How well do first-principles methods describe LiScF4 (I41/a)?

Lattice constant a
- calculated, HSE06 hybrid DFT: 4.986 Å
- calculated, r2SCAN meta-GGA: 4.971 Å
- experiment: 4.981 Å (powder X-ray diffraction)

Lattice constant c
- calculated, r2SCAN meta-GGA: 10.05 Å
- calculated, HSE06 hybrid DFT: 10.09 Å
- experiment: 10.075 Å (powder X-ray diffraction)